First-principles data

Co5CuTi6 [Cmmm, #65]
functional: PBEsol+DMFT
largest lasting moment of a d shell in the paramagnet: 0.416 μB
largest instantaneous moment of a d shell: 1.635 μB
mass enhancement of the quasiparticles: 1.501

Li3UO4 [P2/c]
functional: r2SCAN
remark: doubtful
mean electron effective mass: 6.34 electron masses

CsLuCl2Br2 [R3m, #160]
functional: r2SCAN
remark: doubtful
mean electron effective mass: 1.79 electron masses

Au5SnSb [P4/mmm]
functional: SevenNet-0 (machine-learned potential)
formation energy: -0.05 eV per atom

RbCrSe2O8 [P-3, #147]
functional: PET-OMat-S (machine-learned potential)
elastic constant C44: 16.25 GPa
Poisson's ratio (Hill average): 0.192
longitudinal speed of sound in a polycrystal: 3.699 km/s
transverse speed of sound in a polycrystal: 2.284 km/s
elastic Debye temperature: 295.1 K

HfVSnS6 [P3m1, #156], spins alternating (10-10) planes
functional: r2SCAN+D3(BJ)
density of states within about 0.4 eV of the Fermi level: 0.300 states/eV per atom
largest spin moment on one atom: 1.162 μB

Fr3YLu2S6 [C2/m, #12]
functional: HSE06
calculated band gap: 3.00 eV

Ca2AuZn2Sb3 [P6_3/mmc, #194], at 0.5 GPa
functional: BEEF-vdW
density of states within about 0.4 eV of the Fermi level: 0.126 states/eV per atom

Ti2VPtN [P4/mmm, #123], -1.5% biaxial strain in the (110) plane
functional: PET-OMAD-S (machine-learned potential)
energy relative to the unstrained cell: 7.306 meV/atom
mean in-plane stress, positive in tension: -6.282 GPa

V5Pd [P4/mmm], +1.6% biaxial strain in the (001) plane
functional: MEAM (force field)
energy relative to the unstrained cell: 5.399 meV/atom
mean in-plane stress, positive in tension: 3.694 GPa

MgHg2S3 [Cc, #9]
functional: PBEsol
remark: doubtful
mean electronic relative permittivity: 8.268
long-wavelength refractive index (mean over directions): 2.876

Os6BSi2 [P-62m, #189]
functional: PBEsol
remark: doubtful: the cell is unstable against strain in DFT
elastic constant C11: 350.0 GPa
elastic constant C12: 457.0 GPa
elastic constant C13: 215.4 GPa
elastic constant C33: 636.7 GPa
elastic constant C44: 161.2 GPa

C12H6Se6 [C2/c], at 2 GPa
functional: HSE06+D3(BJ)
remark: doubtful: the cell isn't fully relaxed
calculated band gap: 1.45 eV

MgCdRh8Zn4Sn2 [I4/mmm]
functional: r2SCAN
bulk modulus: 177 GPa

Au4AlGa3Te8 [P1, #1], on the lattice of Ag4AlGa3Te8
functional: r2SCAN
calculated band gap: 0.60 eV

Mg2Cd2TeSe3 [Pm]
functional: r2SCAN
volume: 29.1 Å³ per atom

NaCa3Ta4N8 [R-3m, #166], +1.5% uniaxial strain along [11-20]
functional: PBEsol
volume: 11.9 Å³ per atom

SnSe [I4/m], at 1 GPa
functional: HSE06
lattice constant a: 11.50 Å
lattice constant c: 3.888 Å
density: 5.106 g/cm³
mean distance to the nearest neighbour: 2.694 Å
shortest distance from Sn to its first shell of neighbours: 2.694 Å
longest distance from Sn to its first shell of neighbours: 3.172 Å
observed: SnSe (Pnma) at ambient pressure: density 6.179 g/cm³

Pt5S3Se6Te [P3m1, #156], +2.25% biaxial strain in the (0001) plane
functional: HSE06+D3(BJ)
calculated band gap: 0.00 eV

RbNaZnTe2 [C2/c]
functional: r2SCAN
formation energy: -0.95 eV per atom

Fe3Co6Ni2Pd4 [Cm, #8], Cm order with 33% unlike pairs
functional: r2SCAN
remark: doubtful: it includes the strain energy of another functional's geometry
formation energy: 0.08 eV per atom

CuGa2Te4 [C2, #5]
functional: HSE06
density of states within about 0.4 eV of the Fermi level: 0.462 states/eV per atom

WCo [Pmma, #51]
functional: WC
density of states within about 0.2 eV of the Fermi level: 0.830 states/eV per atom
mean Fermi velocity: 4.029 10⁵ m/s

NbWSe5 [P21/m]
functional: LDA
density of states within about 0.4 eV of the Fermi level: 0.232 states/eV per atom

V3Al [Pm-3n, #223], +1.5% biaxial strain in the (001) plane, other dimensions held
functional: PBEsol
density of states within about 0.2 eV of the Fermi level: 1.837 states/eV per atom
energy relative to the unstrained cell: 4.852 meV/atom
mean in-plane stress, positive in tension: 4.089 GPa

BaSr3O3 [Imm2, #44]
functional: PBEsol
energy relative to the R3m order: -1.051 meV/atom

NaLi2CrF6 [R-3, #148]
functional: r2SCAN
formation energy: -3.15 eV per atom

tetragonal CHN, at 1 GPa
functional: HSE06+D3
lattice constant a: 4.187 Å
lattice constant c: 4.218 Å
density: 1.214 g/cm³
mean distance to the nearest neighbour: 1.105 Å
shortest distance from C to its first shell of neighbours: 1.083 Å
longest distance from C to its first shell of neighbours: 1.149 Å
observed: CHN (phase I (tetragonal, high-temperature), I4mm) at ambient pressure: a = 4.63, c = 4.34 Å (diffraction)

Magnéli phase Ti9O17, +2% biaxial strain in the (010) plane
functional: GFN1-xTB (tight binding)
volume: 9.6 Å³ per atom
observed: unstrained Ti9O17 (P-1): volume 10.45 Å³/atom (diffraction)

WCo4Al [F-43m]
functional: MACE-MPA-0 (machine-learned potential)
lowest optical phonon at the zone centre (negative if imaginary): -46.70 cm⁻¹

C16H28N2O2Zn [C2]
functional: LDA
remark: doubtful: the cell isn't fully relaxed
volume: 7.9 Å³ per atom
observed: volume 8.84 Å³/atom (110 K, diffraction)

Sc5Rh4Pd [P4/mmm, #123]
functional: MACE-MPA-0 (machine-learned potential)
lowest optical phonon at the zone centre (negative if imaginary): 52.37 cm⁻¹